First-principles data

tetragonal UPS (space group I4/mmm) | N12 | magnetic moment: 0.6 μB per atom [measured: UPS (P4/nmm): saturation moment per atom = 0.3467 μB (5 K, spontaneous moment from easy-axis magnetisation)]
tetragonal Mn2RuAuSb2 (space group P-4m2), +2% uniaxial deformation along [110] | DFT (PBEsol) | magnetic moment: 1.2 μB per atom
cubic Lu3InC (space group Pm-3m), biaxial ε_∥ = +0.8%, (110) plane | BLYP | volume: 23 Å^3/atom
orthorhombic lithium orthotantalate (Li3TaO4) (space group Pmn2_1), 7.5 GPa | r2SCAN meta-GGA | directional harmonic mean hole mass ⟨1/m_h*⟩⁻¹: 2.099 m₀